Calculated properties

zircon-type scandium phosphate was studied in HSE06 hybrid DFT, where its calculated band gap equals 6.79 eV. Measurements on it find an optical gap of 7.5 eV (powder, exciton peak in VUV luminescence excitation spectrum).

cubic hafnium diselenide in Pa-3, cubic was studied in HSE06 hybrid DFT, where its calculated band gap equals 0.59 eV. Experiment gives HfSe2 (P-3m1) a band gap of 1.1 eV.

2H-gallium phosphide was studied in PBE0@PBE, where its calculated band gap equals 2.70 eV. When GaP (P63mc) is measured, the band gap is 2.19 eV (nanostructure, film, 10 K, photoluminescence excitation).

In2PAs in P-4m2 (+4.5% uniaxial strain along [001], other dimensions held) was studied in DFT (PBEsol), where its calculated band gap equals 0.00 eV.

Within HSE06@PBE, zinc-blende silver iodide (started as I-4m2) is found to have a calculated band gap of 2.41 eV. Measurements on AgI (F-43m) find a band gap of 2.8 eV (zincblende).

Within DFT-LDA, tetragonal NbSrO$_{2}$S in P4/mmm, tetragonal is found to have a calculated band gap of 0.00 eV.

Within r2SCAN meta-GGA, monoclinic ordered Hf$_{0.25}$Zr$_{0.75}$Se$_{2}$ in C2/m, monoclinic (+2.4% uniaxial strain along [100], other dimensions held) is found to have a calculated band gap of 0.65 eV.

Within rev-vdW-DF2, monoclinic ferrous chloride in C2/m, monoclinic (+1.5% biaxial strain in the (001) plane) (remark: not the ground state) is found to have a calculated band gap of 0.00 eV.

Within DFT (PBE), trigonal GeSiCSn in P3m1, trigonal (at 16 GPa) is found to have a calculated band gap of 0.00 eV.

Within DFT (PBE), monoclinic GaCuMg$_{4}$O$_{6}$ in P2/m, monoclinic is found to have a calculated band gap of 0.44 eV.

Within GW (G0W0@PBE), YAH (yttrium orthoaluminate) is found to have a calculated band gap of 5.40 eV.

monoclinic ordered Ga$_{0.625}$Al$_{0.375}$N in Cm, monoclinic (+1.5% uniaxial strain along [001]) was studied in PBE+D4, where its calculated band gap equals 2.66 eV.

Within HSE06 hybrid DFT, hexagonal Sc$_{2}$Ca$_{2}$CAs$_{2}$ in P-6m2, hexagonal (+3.6% uniaxial strain along [0001]) is found to have a calculated band gap of 0.00 eV.

Within HSE06 hybrid DFT, pyrochlore lutetium titanate (-3% biaxial strain in the (001) plane) is found to have a calculated band gap of 3.89 eV.

Within DFT-LDA, monoclinic Ta$_{4}$ZrC$_{5}$ in C2/m, monoclinic (+2.4% biaxial strain in the (001) plane, other dimensions held) is found to have a calculated band gap of 0.00 eV.

FeO in P42/mmc (on the lattice of CuO) was studied in PBE+U, where its calculated band gap equals 0.40 eV.

hexagonal boron nitride in P-6m2, hexagonal (+1.5% shear strain between [1-100] and [0001]) was studied in GW (G0W0@PBEsol), where its calculated band gap equals 5.93 eV. Experimentally, unstrained BN (P-6m2) has an optical gap of 6.04 eV (deep-UV cryogenic micro-photoluminescence of the exciton).

rhombohedral ordered GaAs$_{0.5}$Sb$_{0.5}$ in R3m, rhombohedral (+3% uniaxial strain along [0001]) was studied in r2SCAN meta-GGA, where its calculated band gap equals 0.00 eV. Measurements on unstrained GaAs0.5Sb0.5 (alloy, F-43m) find a band gap of 0.81 eV.

Within DFT (PBEsol), rhombohedral Cu$_{3}$AuO$_{2}$ in R-3m, rhombohedral is found to have a calculated band gap of 0.00 eV.

Within DFT (PBE), Ge3Si13 in Cm (+1.6% biaxial strain in the (001) plane) is found to have a calculated band gap of 0.38 eV.

Within DFT (PBEsol), orthorhombic AuAgSe in Pnma, orthorhombic (on the lattice of AgTlSe) is found to have a calculated band gap of 0.18 eV.

Within mBJ, trigonal sulfur in P3$_{1}$21, trigonal is found to have a calculated band gap of 2.66 eV. Experiment gives S (Fddd) a band gap of 2.5 eV.

tetragonal AlYSc$_{2}$N$_{4}$ in P4/mmm, tetragonal was studied in HSE06 hybrid DFT, where its calculated band gap equals 1.15 eV.

monoclinic Sn$_{2}$NiCu$_{3}$Ag$_{2}$ in Pm, monoclinic (+3% biaxial strain in the (100) plane) was studied in WC, where its calculated band gap equals 0.00 eV.